Formula  Symmetry  Method  ΔHf [eV atom⁻¹]  observed
RhAsS  Pca2₁  DFT (r2SCAN)  -0.74  -
Ba₇In₂Se₆F₈  C2/m  DFT (r2SCAN)  -2.99  -
RbCdCl₃  Pnma  r2SCAN+rVV10  -1.83  formation enthalpy = -856.3 kJ/mol, or -1.775 eV per atom (by solution calorimetry)
K₃As₂Br₉  P6₃/m  r2SCAN+rVV10  -1.14  -
Ag₂HgGeTe₃S  Cm  r2SCAN+rVV10  -0.12  -
Sc₃VO₇  C222₁  DFT (r2SCAN)  -3.40  -
ScOBr  Pmmn  r2SCAN+rVV10  -3.08  -
ZrTi₂Ni₂Pd₂As₄  Pm  DFT (r2SCAN)  -0.81  -
SbAsO₄  P2₁/m  r2SCAN+rVV10  -1.41  -
Ba2NbVO6  I4/mmm  r2SCAN+U  -3.16  -
perovskite TlCoF₃  -  r2SCAN+U  -2.21  -
Cs₂Li₂GeO₄  P1̄  DFT (r2SCAN)  -1.98  -